Simulation summary

monoclinic Mo2NbS10W2 [Cm], 2D sheet, 1-layer-thick film; LDA; mean density of states in a window of roughly ±0.2 eV centred on EF 0.259 states/eV per atom
monoclinic AuNSr6 [C2/m], neutral Sr vacancy defect (9-fold site), 32-atom supercell, referenced to the pure elements; SOGGA (remark: doubtful: it includes the strain energy of another functional's geometry); E_form 1.43 eV
zinc-blende boron phosphide [F-43m], Pt substituting for B, 1/27 substitution; optB88-vdW (remark: doubtful); net spin magnetic moment per cell 0.000 μB; maximum spin magnetic moment on a single atom 0.000 μB
MgCuIn4 [I4/mcm]; PBEsol; mean density of states in a window of roughly ±0.4 eV centred on EF 0.301 states/eV per atom
orthorhombic bismuth(III) oxide [Pbcn], (010) face, thickness t = 7.8 Å; PBEsol; VBM depth below vacuum 4.86 eV
ScNi2Al2 [P4/nmm], (100) surface, 5.7 Å film; PBEsol; surface energy per unit area 1.82 J m-2
Ni5O8 [C2/m], (100) surface, 13.5 Å film; vdW-DF2 (remark: not the ground state; doubtful: it includes the strain energy of another functional's geometry); surface energy per unit area 0.84 J m-2
monoclinic CFe2La2Si2 [C2/m]; HISS; atomic volume 17.3 Å^3/atom
Ir2Sc4Si, (0001)-oriented slab, slab thickness of about 15 Å, surface indexed in the ordered cell; MS-B86bl; mean density of states in a window of roughly ±0.2 eV centred on EF 0.540 states/eV per atom
orthorhombic AuBiOS [Cmme], neutral Bi antisite on the S site, 32-atom supercell, referenced to the pure elements; PET-MAD-S 1.6 (machine-learned potential) (remark: doubtful: the cell's symmetry or starting geometry may have kept it from a lower structure); E_form 2.47 eV
monoclinic AsBa2GaSn [P21/m]; PET-MAD-S 1.6 (machine-learned potential); lowest Γ-point phonon frequency excluding acoustic modes (imaginary reported as negative) 44.12 cm-1
rhombohedral Cu2PdTi2Zn2 [R-3m], neutral Zn antisite on the Pd site, 28-atom supercell, referenced to the pure elements; SOGGA (remark: doubtful: it includes the strain energy of another functional's geometry); E_form 0.70 eV
orthorhombic tellurium dioxide [Ima2], (100) face, thickness t = 10.4 Å; LDA (remark: doubtful: the cells may differ in a second way, such as a distortion that only some of them made, so their differences needn't come from the stated change); computed minimum direct band gap 2.567 eV; vs experiment: bulk TeO2 (alpha-TeO2 (paratellurite), P41212): smallest direct gap = 3.79 eV (powder, diffuse reflectance spectroscopy)
CdZnSn2As4 [I-4]; r2SCAN; length of lattice vector a 5.995 Å; length of lattice vector c 11.94 Å; density ρ 5.535 g/cm^3; average nearest-neighbor distance 2.537 Å; average nearest-neighbor distance around Sn (CN = 4) 2.627 Å
SnGe3 [Cm], In substituting for Ge (site 10 of 12), 1 in 36; PBEsol; mean density of states in a window of roughly ±0.4 eV centred on EF 0.119 states/eV per atom
tetragonal Pd2SrZr [P4/mmm]; r2SCAN; mean density of states in a window of roughly ±0.2 eV centred on EF 0.591 states/eV per atom; mean Fermi velocity ⟨vF⟩ 4.277 10⁵ m/s
cubic HfNiRhSn [F-43m]; r²SCAN+rVV10; atomic volume 15.9 Å^3/atom
orthorhombic Au3Cu2Pd3 [Immm], (100) face, thickness t = 7.8 Å; HSE12; electron work function 5.06 eV
orthorhombic NbTaZn6 [Pmm2]; SevenNet-l3i5 (machine-learned potential); atomic volume 15.9 Å^3/atom
rhombohedral F6GaIn [R-3], (11-20) face, thickness t = 12.9 Å; r²SCAN+D3(BJ)-ATM; surface energy per unit area 0.93 J m-2
rhombohedral Cu2Ni3Ru2 [R3m]; PBEsol; lowest Γ-point phonon frequency excluding acoustic modes (imaginary reported as negative) 59.45 cm-1
orthorhombic AuMg3Pd [Cmcm], (010) face, thickness t = 7.9 Å; r²SCAN+rVV10 (remark: doubtful); mean density of states in a window of roughly ±0.2 eV centred on EF 0.268 states/eV per atom
CuScY, (110)-oriented slab, ca. 12 Å thick, in the ordered crystal's own setting, outermost Cu sites occupied by Zn; HSE06; computed electronic band gap 0.00 eV
CdSnWO6 [P42nm], neutral Cd vacancy, 36-atom cell; HSE06; net spin magnetic moment per cell 2 μB; maximum spin magnetic moment on a single atom 0.519 μB